Computed values

| formula | symmetry | case | observed | functional | remark | V/N [Å³/atom] |
|---|---|---|---|---|---|---|
| Mo5Cu | No. 65 | - | - | r2SCAN+SOC | - | 15.2 |
| Zn6Cu2Ag2LuLa | No. 44 | (010) biaxial strain, ε = -0.8% | - | PBEsol | - | 16.7 |
| In2Al4P3As3 | P3m1 | - | - | r2SCAN+D3(BJ) | - | 23.1 |
| PbCo2Mn | No. 225 | - | - | r2SCAN | - | 14.0 |
| MgNi2Al | Fm-3m | - | - | PBEsol | - | 12.5 |
| Ir7In | Fm-3m | - | - | vdW-DF-cx | - | 14.8 |
| Pt2AgGa | P4/mmm | - | - | r2SCAN | - | 15.4 |
| cuprite (Cu2O) | - | at 2 GPa | Cu2O (Pn-3m) at ambient pressure: volume 12.97 Å³/atom (diffraction) | PBEsol | - | 12.4 |
| PtSi2 | No. 225 | - | - | AM05 | - | 15.8 |
| Zn2SrN2 | No. 164 | - | - | revTPSS | - | 13.5 |
| InScAl3N5 | R3m | -1.2% uniaxial strain along [0001] | - | MACE-MPA-0 (machine-learned potential) | - | 12.4 |
| Sc2CdIn | Fm-3m | - | - | HSE06 | - | 22.1 |
| HgSe | No. 12 | - | HgSe (F-43m): volume 28.07 Å³/atom (diffraction) | vdW-DF3-opt2 | - | 25.0 |
| Ru3Al5 | Amm2 | - | - | AM05 | - | 14.0 |
| Ir2CoTa | No. 119 | - | - | rMS-RPBEl | - | 13.9 |
| cubic TiS2 | Fd-3m | - | TiS2 (C2/m): volume 39.12 Å³/atom (diffraction) | GFN1-xTB (tight binding) | - | 18.8 |
| Cd3SSe2 | Cmc21 | - | - | SOGGA11 | - | 30.4 |
| LiAuCa | No. 8 | - | - | OFR2 | doubtful: the cell isn't fully relaxed | 21.5 |
| A15 Nb3Te | - | - | - | MS-PBEl | - | 18.1 |
| MgNi | P4/mmm | - | - | PET-OMat-S (machine-learned potential) | - | 14.0 |
| Sr5Se4Te | No. 71 | - | - | r2SCAN | - | 32.2 |
| TiSrLi2O4 | No. 121 | - | - | sX-LDA | - | 11.2 |
| NbLaS4 | No. 88 | - | - | PBEsol | - | 24.0 |
| Cu3IrRh2 | No. 38 | - | - | PET-OMAD-S (machine-learned potential) | - | 12.6 |
| CoTa | No. 63 | - | - | r2SCAN+rVV10 | - | 14.0 |
| KN3 | No. 123 | - | KN3 (I4/mcm): volume 16.62 Å³/atom (diffraction) | MS0 | - | 17.5 |
| B3As2Sb | No. 115 | - | - | HSE06 | - | 15.0 |
| ZnRuTi2 | No. 123 | -2% strain applied along the [001] axis | - | rev-vdW-DF2 | - | 14.7 |
| AlSc2N3 | No. 59 | - | - | r2SCAN | - | 10.4 |
| 3C-SiC | No. 216 | (111) biaxial strain, ε = +1.5% | unstrained SiC (F-43m): volume 10.35 Å³/atom (diffraction) | PBEsol | - | 10.6 |
| PtCo3 | Pm-3m | - | - | WC | - | 11.8 |
| SnCu2S3 | No. 44 | at 12 GPa | SnCu2S3 (Cc) at ambient pressure: volume 20.11 Å³/atom (diffraction) | r2SCAN | - | 17.7 |